Computed values

Task: estimate the PW91 result for L10 NiFe in P4/mmm (at 5 GPa).
Answer: total magnetic moment per atom 1.6 μB per atom
In the lab, Fe0.5Ni0.5 (alloy, Fm-3m) at ambient pressure shows a saturation moment per atom of 1.65 μB (magnetisation).

Task: estimate the DFT-PBEsol result for Au4 Cr1 in #87 (spins alternating (101) planes).
Answer: total magnetic moment per atom 0.0 μB per atom

Q: What does DFT (LDA) give for beta-cobalt (-1.5% uniaxial strain along [110])?
A: The total magnetic moment per atom is 1.6 μB per atom.
In the lab, unstrained Co (close-packed cubic, Fm-3m) shows a saturation moment per atom of 1.7 μB.

Task: estimate the DFT-PBE result for Mn1 Ni6 Pd1 in #123.
Answer: total magnetic moment per atom 0.9 μB per atom

Task: estimate the HSE03 result for a sheet of FeTe.
Answer: total magnetic moment per atom 1.4 μB per atom

Task: estimate the DFT (r2SCAN) result for F6 Mn1 Na1 V1 in #102 (+0.5% biaxial strain in the (001) plane).
Answer: total magnetic moment per atom 0.8 μB per atom

Task: estimate the DFT (r2SCAN) result for FePt2Co in P4/mmm.
Answer: total magnetic moment per atom 1.5 μB per atom

Q: What does PBE+U give for galaxite (manganese aluminate)?
A: The total magnetic moment per atom is 0.0 μB per atom.